- Mg2BrCl3 (Pm): PBE+D3(BJ) volume per atom 23.2 A^3/atom
- Cd2SSe (Cm), Cm order with 50% unlike pairs: PBE total energy with respect to the Cm configuration with 44% unlike-atom pairs -1.005 meV/atom
- defect chalcopyrite zinc gallium selenide: PBE conduction-band effective mass 0.13 m_e
- cubic Co3Rh (Pm-3m): PBE volume per atom 11.9 A^3/atom
- orthorhombic aluminium tantalate (AlTaO4) (Cmc2_1), +0.75% (001) biaxial strain: PBEsol (remark: doubtful) conduction-band effective mass 2.16 m_e
- In2GaYN4 (Pm): optB88-vdW conduction-band effective mass 0.11 m_e
- AuCu3-type ScIn3 (Pm-3m): PBEsol (remark: doubtful) mean Fermi speed 5.948 10⁵ m/s
- monoclinic silver antimony sulfide (C2/c), uniaxial strain ε = -0.75% along [001]: PBE conduction-band effective mass 0.59 m_e
- Ta (Im-3m): PBEsol stiffness matrix element C44 77.14 GPa, melting temperature 3007 K, polycrystalline Poisson's ratio ν (Hill average) 0.349, speed of sound (longitudinal, polycrystalline) 4.225 km s⁻¹, aggregate shear-wave velocity VS 2.036 km s⁻¹, ΘD (elastic) 261.4 K; vs measured: C44 82 GPa (bcc, 300 K, adiabatic), melting point 3017 °C, or 3290 K (cubic), Poisson's ratio 0.342 (fiber), longitudinal speed of sound 4.1 km/s (polycrystal, 293 K), transverse speed of sound 2.09 km/s (polycrystal), Debye temperature 245 K (bcc, 298 K)
- Ge3Hf3N8 (P-6): MACE-MPA-0 (machine-learned potential) lowest ω_opt(Γ) (< 0 if imaginary) -114.6 cm^-1
- Sc2InGaO6 (R3): GW (G0W0 from PBE) theoretical minimum direct band gap 4.478 eV
- TiMo (R-3m): LDA formation energy from the elements 0.15 eV per atom
- TiSeTe, two-dimensional crystal: HSE06 theoretical minimum direct band gap 1.439 eV
- orthorhombic lithium hydrogen sulfide (LiHS) (Pmc2_1): PBE formation energy from the elements -0.78 eV per atom; vs measured: LiHS (phase not stated): formation enthalpy -254.4 kJ/mol
- tetragonal YGaN2 (P-4m2): PBE volume per atom 15.0 A^3/atom
- half-Heusler niobium iron antimonide: PBE+U compression modulus 167 GPa
- orthorhombic SnTiSrBaO6 (Pmmm), under an applied pressure of 7.5 GPa: r2SCAN theoretical bandgap energy 3.32 eV
- AuAgPb6 (R-3m): PET-OMat-S (machine-learned potential) formation energy from the elements 0.06 eV per atom
- monoclinic ordered Sc0.6Ga0.4N (C2/m), (001) biaxial strain, ε∥ = -2.25%, ε⊥ = 0: PBEsol hole effective mass mh* harmonically averaged over directions 0.484 m_e, strain-induced change in total energy 19.15 meV/atom, half-trace of the in-plane stress tensor (compression negative) -13.30 GPa
- tetragonal ordered Zr0.2Ti0.8N (I4/m), uniaxial strain ε = +1.2% along [100]: PBE density of electronic states g(E) within roughly 0.2 eV on either side of the Fermi level 0.442 states/eV per atom, strain-induced change in total energy 2.018 meV/atom, σ (uniaxial, tension positive) 5.330 GPa
- trigonal TaZr5C4 (P3m1), under an applied pressure of 4.5 GPa: PBEsol theoretical bandgap energy 0.00 eV
- triclinic boron phosphate (BPO4) (P1), -2% (001) biaxial strain: PBEsol cell length a 4.370 Å, b-axis length 4.434 Å, cell length c 10.26 Å, ρ 3.014 g/cc, average distance from each atom to its closest neighbor 1.460 Å, d_min(O–first shell) 1.338 Å; vs measured: BPO4 (tetragonal, I-4): density 2.804 g/cm³ (X-ray density, grown by chemical transport)
- trigonal ScBSb2 (P3m1): PBE electronic density of states at the Fermi level N(EF) 0.831 states/eV per atom, mean Fermi speed 2.374 10⁵ m/s
- CoFe (Cmmm): PBE net spin moment 2.17 Bohr magnetons per atom; vs measured: CoFe (ordered CsCl type, Pm-3m): saturation moment per atom 2.5 μB (298 K, atomically ordered, approximate value)